The (100) surface plane of β-GaAlO3 (d_slab = 5.9 Å) was studied in DFT-PBE, where its ionization energy equals 6.83 eV.
Within DFT-PBEsol, the (100) surface of InScO3 (space group C2/m) (5.7 Å film) is found to have an ionization energy of 6.15 eV.
hexagonal FeCoP (space group No. 189) was studied in DFT-PBEsol, where its mass per unit volume equals 7.680 g/cm3, its ⟨d_NN⟩ equals 2.187 angstrom, its lattice parameter a equals 5.648 angstrom, its cell length c equals 3.422 angstrom and its average distance d_avg from Fe to the 11 nearest atoms equals 2.512 angstrom.
A neutral Se-on-S antisite in Al4TeSe2S (space group P3m1) (32-atom cell, from the pure elements) was studied in PBEsol+D3 (remark: doubtful: it includes the strain energy of another functional's geometry), where its ΔE_f equals 0.36 eV.
The (100) surface plane of orthorhombic Ti2CSi (space group No. 31) (d_slab = 6.0 Å) was studied in DFT-PBEsol, where its mean density of states in a window of roughly ±0.2 eV centred on E_F equals 0.411 states/eV per atom.
Within DFT (r2SCAN), neutral antisite Ta on the Mo sublattice (TaMo) in rhombohedral TaMoS2Se2 (space group No. 160) (calculated in a cell of 24 atoms) is found to have a mean density of states in a window of roughly ±0.4 eV centred on E_F of 0.438 states/eV per atom.
The (101) surface plane of tetragonal Th2Ag (space group No. 140) (d_slab = 6.8 Å) was studied in DFT (r2SCAN), where its E_vac − E_F equals 3.25 eV.
The (11-20) surface plane of rhombohedral KO3Br (space group No. 160) (d_slab = 14.8 Å) was studied in hybrid DFT (HSE06), where its ionization energy equals 7.43 eV.
Within DFT (LDA), Pb3C2Ge (space group P3m1) (remark: doubtful: it includes the strain energy of another functional's geometry) is found to have a ΔE_f of 1.26 eV atom⁻¹.
Within DFT (r2SCAN), a (010) film of platinum monogermanide (~7 Å thick) is found to have an E_vac − E_F of 4.84 eV.
orthorhombic Fe3CoPdNi (space group No. 38) was studied in EAM (force field) (remark: without LO-TO splitting), where its maximum zone-center phonon frequency (no LO-TO splitting) equals 268 cm⁻¹.
monoclinic TaNbN2 (space group No. 6) was studied in TPSS, where its mean density of states in a window of roughly ±0.4 eV centred on E_F equals 0.124 states/eV per atom.
Within DFT (LDA), a (110) film of MnGa (approximately 9 Å thick, {100} in cubic notation, with aluminum replacing the outermost gallium) is found to have a calculated band gap of 0.00 eV.
Within vdW-DF-cx, a neutral Nb-on-W antisite in NbWSe2Te2 (space group P-6m2) (24-atom cell, from the pure elements) (remark: doubtful: it includes the strain energy of another functional's geometry) is found to have a ΔE_f of -1.62 eV.
hexagonal Ni2CuIn (space group No. 187) was studied in PET-OMat-S (machine-learned potential), where its bulk elastic modulus equals 116 GPa.
Within DFT-PBE, Nb4C3Si MAX phase is found to have a mean density of states in a window of roughly ±0.4 eV centred on E_F of 0.404 states/eV per atom.
When C (graphene, P63/mmc) is measured, the work function is 4.31 eV (monolayer, film, 300 K, scanning Kelvin probe microscopy with gold-calibrated tip). A sheet of rhombohedral carbon (space group No. 166) (2-layer) was studied in DFT (r2SCAN) (remark: doubtful), where its E_vac − E_F equals 4.32 eV.
The (11-20) surface plane of hexagonal-diamond germanium (space group No. 194) (H-terminated 8.0 Å slab) was studied in DFT (r2SCAN), where its EA equals 3.11 eV.
A (11-20) film of Sc2Al (about 7 Å thick, with Mg for the outermost Sc) was studied in DFT-PBE, where its E_vac − E_F equals 3.95 eV.
orthorhombic HfTaSi (space group No. 62) was studied in PET-MAD-S 1.6 (machine-learned potential), where its bulk elastic modulus equals 150 GPa.
Within vdW-DF-C09, monoclinic In3AlGaN5 (space group No. 8) is found to have a ΔE_f of -0.56 eV atom⁻¹.
monoclinic Pt2GeSi (space group No. 11) was studied in r2SCAN+rVV10, where its mean density of states in a window of roughly ±0.2 eV centred on E_F equals 0.228 states/eV per atom.
A Te dopant on a Sb site (TeSb) in rhombohedral Al4PAs2Sb (space group No. 160) (1 of 4 replaced) was studied in PBE+D3(BJ) (remark: doubtful: it includes the strain energy of another functional's geometry), where its substitution energy equals 0.11 eV.
The (111) surface plane of cubic PdAl2 (space group No. 225) (d_slab = 10.3 Å) was studied in AM05, where its E_vac − E_F equals 4.00 eV.